{"compound": "B6P", "space_group": "R-3m", "method": "PBE", "softest optical mode frequency at q = 0 (negative if unstable) [cm-1]": 328.2}
{"compound": "PbPd₂Y₂", "space_group": "#127", "method": "r2SCAN", "density of states N(E) averaged over approximately E_F ± 0.2 eV [states/eV per atom]": 0.501}
{"compound": "Al4PAsSb2", "space_group": "Ama2", "method": "MACE-MPA-0 (machine-learned potential)", "softest optical mode frequency at q = 0 (negative if unstable) [cm-1]": 61.09}
{"compound": "MgO", "space_group": "#136", "system": "in the ZnO lattice", "experimental value": "unstrained MgO (Fm-3m): band gap = 7.83 eV", "method": "HSE06", "calculated E_g (direct) [eV]": 5.141}
{"compound": "4H-CSi", "system": "under biaxial strain of +3% in the (0001) plane", "experimental value": "unstrained CSi (3-layer polytype, F-43m): highest zone-centre phonon = 795 cm⁻¹ (Raman)", "method": "PBE", "remark": "without LO-TO splitting", "highest optical phonon frequency at Γ [cm-1]": 869}
{"compound": "AsAuCa₂", "space_group": "#225", "system": "under biaxial strain of +1.5% in the (110) plane", "method": "PBEsol", "remark": "doubtful: the gap is so narrow that the bands may be crossed or inverted", "calculated band gap E_g [eV]": 0.06}
{"compound": "CaPbZr2O6", "space_group": "Pmm2", "method": "LDA", "atomic volume [Å^3/atom]": 13.8}
{"compound": "SnCdSe2", "space_group": "P3m1", "system": "on the lattice of PbCdSe2", "method": "PBE", "average nearest-neighbor distance [Å]": 2.760, "Sn-site bond length averaged over the 4 nearest neighbours [Å]": 2.972}
{"compound": "O₃RuSr", "space_group": "#140", "system": "under biaxial strain of -1.6% in the (100) plane", "experimental value": "O3RuSr (Pnma): ordered moment = 1.4 μB (for Ru, at a low temperature, by neutron diffraction, on a powder)", "method": "PBEsol", "density of states N(E) averaged over approximately E_F ± 0.2 eV [states/eV per atom]": 0.559, "spin polarization near the Fermi level [%]": -20.02, "highest spin magnetic moment among all atomic sites [Bohr magnetons]": 1.139}
{"compound": "YSc4GaN6", "space_group": "Cmmm", "system": "+1.6% biaxial strain in the (010) plane", "method": "r2SCAN+rVV10", "ΔE vs. the undeformed cell [meV per atom]": 7.130, "direction-averaged in-plane stress σ_ip (positive for tension) [GPa]": 5.891}
{"compound": "CSi₃Sn", "space_group": "#12", "method": "PBE", "ΔH_f [eV per atom]": 0.41}
{"compound": "Fe₂Ni₅Pt", "space_group": "#47", "method": "EAM (force field)", "modulus of rigidity (Hill average) [GPa]": 63.23, "isotropic Young's modulus in the Voigt–Reuss–Hill (VRH) scheme [GPa]": 169.3}
{"compound": "ordered ZnS₀.₅Se₀.₅", "space_group": "#31", "system": "biaxially strained by +1.6% in the (010) plane, cell otherwise fixed", "method": "HSE06@PBE", "calculated E_g (direct) [eV]": 2.496}
{"compound": "CGePbTe", "space_group": "#156", "method": "rev-vdW-DF2", "ΔH_f [eV per atom]": 0.34}
{"compound": "F₇KMnTi", "space_group": "#63", "method": "r2SCAN", "highest spin magnetic moment among all atomic sites [Bohr magnetons]": 4.610}
{"compound": "Ga₁₆Pt₇V₆", "space_group": "#225", "method": "PBE", "highest spin magnetic moment among all atomic sites [Bohr magnetons]": 0.990}